Simulation summary

AsCr in P6$_3$/mmc, (10-10) face
functional: DFT-r2SCAN
E$_{surf}$: 1.4 J m⁻²

C$_2$InZr$_3$ MAX phase
functional: DFT-r2SCAN
volume: 17 Å3/atom

AgAsO$_2$ in C2
functional: DFT-r2SCAN
ρ: 5.35 g/cm3
decomposition energy ΔE$_d$ (compound minus competing phases): 53 meV/atom
cohesive energy (E$_{coh}$): 3.74 eV per atom

forsterite (Mg2SiO4) in Pnma
functional: r2SCAN+rVV10
modulus of elasticity in shear: 86 GPa
modulus of elasticity: 212 GPa
measured: shear modulus 82 GPa (olivine, 300 K), Young's modulus 201.39 GPa (forsterite)

Cu$_2$Te$_4$W in I-42m
functional: an optimally tuned hybrid (PBE-based, with a spin-orbit correction)
calculated smallest vertical gap minus fundamental gap at the optimally tuned hybrid level: 0.25 eV

Ag$_2$MnSe$_4$Si in Pc, (1 0 -1) face
functional: DFT-r2SCAN
E$_{surf}$: 0.3 J m⁻²

In$_2$S$_8$Zn$_5$ in I-4m2
functional: DFT-r2SCAN
calculated band gap: 2.0 eV
measured: In2S8Zn5 (P3m1): band gap 2.88 eV (powder, diffuse reflectance)

Nb3AuAl3 in Cmcm
functional: DFT-r2SCAN
ΔH$_f$: -0.3 eV per atom